With MACE-MPA-0 (machine-learned potential), we obtain for CaIr$_2$Sn$_7$ [I4/mmm, tetragonal] an atomic volume of 24.0 A^3/atom.

Calculations on Pd$_3$PtNi$_6$ [Cm, monoclinic] (Cm order with 41% unlike pairs) with PET-OMat-S (machine-learned potential) yield a v$_t$ (polycrystal) of 2.436 km/s and a Debye temperature from elastic constants of 348.4 K.

Calculations on LaNiO$_6$I [P312, trigonal] with DFT (PBEsol) yield a total magnetic moment per atom of 0.22 Bohr magnetons per atom.

With DFT (PBEsol), we obtain for TiCo2NiSi4 [Pm] an a of 5.604 Å, a b lattice parameter of 2.858 Å, a c-axis length of 6.158 Å, a crystal density of 5.674 g/cm³, an average nearest-neighbour interatomic distance of 2.323 Å and a conventional unit cell angle β of 91.80 °.

With GW (G0W0@PBEsol), we obtain for rhombohedral elemental sulfur [R$\bar{3}$, rhombohedral] a calculated E$_g$ (direct) of 3.925 eV and a median optical transition energy of 7.937 eV.

Calculations on Ti2Co3Sn2 [R3m] with DFT (r2SCAN) yield a total magnetic moment per atom of 0.14 Bohr magnetons per atom.

With r2SCAN+rVV10, we obtain for Ni3Fe [Pmmm] a total magnetic moment per atom of 1.26 Bohr magnetons per atom. In the lab, Ni3Fe (Cu3Au type, Pm-3m) shows a saturation moment per atom of 1.2 μB (ordered, approximate).

With PET-OMAD-S (machine-learned potential), we obtain for Nb$_2$Rh$_2$AlSb [I$\bar{4}$2d, tetragonal] (on the lattice of Nb2Rh2InSb) a G$_{VRH}$ of 71.61 GPa, a VRH-averaged elastic modulus E of 180.7 GPa, a C11 of 219.8 GPa, a C12 of 82.85 GPa, a C13 of 79.47 GPa and a C33 of 214.9 GPa.

Calculations on Ni$_5$In$_2$ [Cccm, orthorhombic] with DFT (r2SCAN) yield a N(E) within ~0.4 eV of E$_F$ of 0.941 states/eV per atom.

Calculations on rocksalt cadmium monosulfide with DFT (PBEsol) yield an atomic volume of 19.7 A^3/atom. In experiments on CdS (F-43m), the volume is 24.81 Å³/atom (diffraction).

Calculations on Ga4Se3S [Cm] (+0.75% shear strain between [010] and [100]) with PBEsol+D3(BJ) yield an effective mass of electrons of 0.14 m_0.

Calculations on C$_{20}$H$_{16}$Br$_4$FeS$_8$Se$_8$ [P$\bar{1}$, triclinic] (+1% uniaxial strain along [010], other dimensions held) with HSE06+D3(BJ) yield a maximum site-projected spin moment of 4.027 Bohr magnetons.